First-principles data

| Formula | Symmetry | System | Functional | Remark | Result | experimental value |
|---|---|---|---|---|---|---|
| tetragonal Hf4RhZn | P4/mmm | - | r²SCAN | - | ΔEf -0.43 eV atom⁻¹ | - |
| Sr2IrRhN2 | Pmmm | - | PBEsol | without LO-TO splitting | top zone-centre optical mode 864 cm⁻¹ | - |
| CsCl-type cadmium(II) oxide | - | - | revTPSS | - | DOS within ~0.2 eV of EF 0.313 states/eV per atom; Fermi-surface average of vF 1.532 10⁵ m/s; total energy per atom referenced to the zinc-blende (B3) structure 193.3 meV atom⁻¹ | - |
| NaSe | P-1 | - | evGW@r²SCAN | - | calculated Eg (direct) 3.611 eV | - |
| rhombohedral Li3NbSe3Te | R3m | - | r²SCAN | - | ΔEf -1.08 eV atom⁻¹ | - |
| rhombohedral Zr3Si3N8 | R-3m | - | PBEsol | - | hole effective mass (harmonic mean over directions) 0.632 m0; Voigt–Reuss–Hill shear modulus 82.62 GPa; isotropic Young's modulus in the Voigt–Reuss–Hill (VRH) scheme 221.5 GPa; highest Γ-point phonon frequency of the simulation cell 874.6 cm⁻¹; enthalpy of mixing ΔH_mix from the Fd-3m end members Si3N4 and Zr3N4 279.7 meV atom⁻¹; isotropic Poisson ratio (VRH) 0.340 | - |
| trigonal In4Al2AsBi5 | P3m1 | - | PET-MAD-S 1.6 (machine-learned potential) | without LO-TO splitting | top zone-centre optical mode 285 cm⁻¹ | - |
| rhombohedral nitrate of potash (KNO3) | R3m | - | PBEsol | - | wavenumber of the lowest-lying optical phonon at the Brillouin zone centre (negative if imaginary) 88.03 cm⁻¹ | - |
| tetragonal Nb4Co4Ga2BiSb | I-4 | - | r²SCAN | without LO-TO splitting | top zone-centre optical mode 292 cm⁻¹ | - |
| K2PtSe2 | Immm | - | PBEsol on HSE06 bands + spin-orbit coupling | - | spherically averaged electron mobility μn (300 K) 19.33 cm²/(V s) | - |
| MgCdO2 | R3m | at 2 GPa | PBEsol0 | - | calculated Eg (direct) 2.800 eV | - |
| tetragonal ordered Cs0.5Na0.5LiTe | P4mm | - | PBEsol | - | electron band mass 0.25 m0 | - |
| monoclinic Cd6S2TeSe3 | Cm | - | PBEsol+D3 | doubtful: it includes the strain energy of another functional's geometry | enthalpy of mixing ΔH_mix from the P3m1 end members Cd3STe2 and Cd3SSe2 5.595 meV atom⁻¹ | - |
| orthorhombic KAuSe | Pnma | - | PBEsol | - | V/N 32.4 Å³ per atom | KAuSe (Cmcm): volume 29.27 Å³/atom (diffraction) |
| tetragonal BiSbOS2 | P4/nmm | - | r²SCAN+D3(BJ) | - | ΔEf -0.77 eV atom⁻¹ | - |
| GaAlAsSb | Pmm2 | - | r²SCAN | - | Voigt–Reuss–Hill shear modulus 38.64 GPa; isotropic Young's modulus in the Voigt–Reuss–Hill (VRH) scheme 96.17 GPa; isotropic Poisson ratio (VRH) 0.244; theoretical Vickers hardness (Hv, empirical model) 5.834 GPa; polycrystalline longitudinal sound velocity 4.934 km s⁻¹ | - |
| cubic Au3VSe4 | P-43m | (110) biaxial strain, ε∥ = +1.5%, ε⊥ = 0 | DSH | - | calculated electronic band gap 1.50 eV | - |
| tetragonal magnesium indium selenide (MgIn2Se4) | I-42m | (110) biaxial strain, ε = -0.8% | WC | - | wavenumber of the lowest-lying optical phonon at the Brillouin zone centre (negative if imaginary) 62.36 cm⁻¹ | - |
| orthorhombic Mg2CdSe2Te | Cmc2_1 | - | PBEsol | - | hole effective mass (harmonic mean over directions) 0.428 m0; Voigt–Reuss–Hill shear modulus 13.65 GPa; isotropic Young's modulus in the Voigt–Reuss–Hill (VRH) scheme 37.17 GPa; isotropic Poisson ratio (VRH) 0.361; polycrystalline longitudinal sound velocity 3.829 km s⁻¹ | - |
| hexagonal Zr2S | P6_3/mmc | - | PET-OMAD-S (machine-learned potential) | - | V/N 19.7 Å³ per atom | - |
| tetragonal Li2RaGeSe4 | I-42m | (001) biaxial strain, ε = +0.8% | r²SCAN | - | strain energy per atom 0.692 meV atom⁻¹; ⟨σ∥⟩ (tension positive) 0.513 GPa | - |
| trigonal CsAgSeF6 | P312 | cell parameters taken from CsKSeF6 | r²SCAN0 | - | calculated electronic band gap 6.34 eV | - |
| orthorhombic MgLaNO | Pmc2_1 | - | HSE06 | - | calculated electronic band gap 2.08 eV | - |
| tetragonal In2CS | I-42d | - | PBEsol | - | ΔEf 0.14 eV atom⁻¹ | - |